Task: estimate the WC result for orthorhombic O₄SiTi (space group Cmmm, no. 65).
Answer: average volume per atom 9.2 Å3/atom

Q: What does DFT-PBE give for rutile O₂W (space group P4₂/mnm, no. 136)?
A: The average volume per atom is 11.2 Å3/atom.
When O2W (P21/c) is measured, the volume is 11.09 Å³/atom (diffraction).

Q: What does rigid-ion Morse (force field) give for orthorhombic O₉Sr₃Ti₂Zr (space group Cmmm, no. 65) (-0.75% biaxial strain in the (001) plane)?
A: The average volume per atom is 12.7 Å3/atom.

Q: What does DFT-r2SCAN give for HfMoN2 (space group P-3m1)?
A: The average volume per atom is 10.9 Å3/atom.